Computed values

Formula, Space group, Case, Functional, Remark, Result, measured
Sn4PdRu7Fe4, P-43m, -, r2SCAN, -, magnetic moment 1.14 μ_B/atom, -
ilmenite-type MnNiO3, R-3, start: r²SCAN, spin-polarised G0W0 from r2SCAN (with r2SCAN+U's spin-orbit coupling added), -, "r2SCAN+G0W0 band gap with SOC 2.40 eV; CBM spin splitting (G0W0+SOC, r²SCAN starting point) 0.12 eV; onset of unoccupied d states measured from the conduction band bottom (G0W0+SOC, r2SCAN starting point) 0.00 eV", -
Ba2MnSi2O7Cl, P4bm, -, HSE06, -, maximum local moment m_max 3.26 μ_B; magnetization 0.00 T; energy by which FM order is favored over the best competing order -28 meV per magnetic atom, -
CuPO4, P21/c, no spin, HSE06, -, calculated band-gap energy 2.17 eV, -
Bi4Pd3Rh2, Cmcm, -, r2SCAN+rVV10, -, magnetic moment 0.00 μ_B/atom, -
MnCo3Se4, Cm, -, r2SCAN+rVV10, -, theoretical density 5.21 g/cc; energy relative to competing phases 61 meV/atom; cohesive energy 4.05 eV per atom, -
Zr2Sr3O7, I4/mmm, -, HSE06, -, "calculated smallest direct band-gap energy Eg,dir 5.03 eV", -
PtSeO5, P-1, -, r2SCAN+rVV10, -, ΔEf -0.57 eV per atom, -
WNi2O6, P2/c, -, r2SCAN+U, the magnetic order is undecided, maximum local moment m_max 1.66 μ_B; magnetization 0.10 T; energy by which FM order is favored over the best competing order -54 meV per magnetic atom, -
BaKr2F6, C2/m, -, r2SCAN, -, mean atomic volume 21.0 Å³ per atom, -
Mn3Si, Pm-3n, -, PBEsol, -, shear modulus 113 GPa; Young's modulus E 294 GPa, -
CuFeMgAs2, P3m1, -, r2SCAN, -, mean atomic volume 17.7 Å³ per atom, -
CrTeI, R3m, -, r2SCAN+rVV10 fit to orders, -, magnon band width W_mag (fit to spin configurations) 133 meV; Weiss temperature θ from a fit to spin-configuration energies 498 K; mean-field magnetic ordering temperature from energy mapping 498 K, -
In4Zn2HgSe9, C2, "light: sun, lifetime: 1, gap: HSE06, bands: semilocal", "HSE06, with r2SCAN's spin-orbit correction", -, calculated absorber band gap in the cell 1.58 eV, -
MnO3, Pm-3m, -, r2SCAN, -, ΔEf -0.80 eV per atom, -
AgNi3Fe2O10B2, P21/c, -, r2SCAN+U, -, magnetic moment 0.39 μ_B/atom, -
Al2GaCuO5, Pmn21, -, r2SCAN, -, theoretical density 4.99 g/cc; energy relative to competing phases 60 meV/atom; cohesive energy 5.58 eV per atom, -
Fe4N, P312, -, PBEsol, -, mean atomic volume 9.8 Å³ per atom, Fe4N (P-43m): volume 10.89 Å³/atom (diffraction)
WTa2C2, I4/mmm, -, PBEsol, -, ΔEf -0.43 eV per atom, -
Y2ZnAs2Se, R3m, -, r2SCAN+rVV10, -, ΔEf -1.27 eV per atom, -
NbTiMg2O5N, P1, -, HISS, -, calculated Eg (HISS) 4.90 eV; calculated excess of the smallest direct bandgap over the fundamental bandgap at the HISS level 0.08 eV, -
Si3BP5, P1, -, r2SCAN+rVV10, -, mean atomic volume 17.4 Å³ per atom, -
RhSc2O5, C2/m, -, r2SCAN, the magnetic order is undecided, maximum local moment m_max 0.51 μ_B; magnetization 0.11 T; modulus of the electron spin polarization P(EF) 100 %; energy by which FM order is favored over the best competing order 1 meV per magnetic atom, -
CaSc5Mn3, P21/m, -, r2SCAN, the magnetic order is undecided, magnetic moment 0.00 μ_B/atom, -
WPdCa2O6, P21/c, -, r2SCAN, -, bulk modulus K 148 GPa, -
Hf2NbO6, P21/c, -, r2SCAN, the magnetic order is undecided, maximum local moment m_max 0.47 μ_B, -
GaMn2Si, P4mm, -, r2SCAN, -, magnetic moment 0.00 μ_B/atom, -
BiRhCo, Cmcm, nonmagnetic calculation, r2SCAN+rVV10, -, ΔEf 0.36 eV per atom, -
FeReF7, Pmmm, -, r2SCAN+U+rVV10, -, maximum local moment m_max 3.36 μ_B; magnetization 0.00 T; energy by which FM order is favored over the best competing order -13 meV per magnetic atom, -
BiGaZr5, Pm, -, r2SCAN, -, mean atomic volume 22.5 Å³ per atom, -
Ti2Zr2Fe3Li2Na3O15, P3, -, HSE06, -, calculated band-gap energy 3.32 eV, -
Zn5Fe3Ti4, P-6m2, -, r2SCAN, -, calculated band-gap energy 0.00 eV, -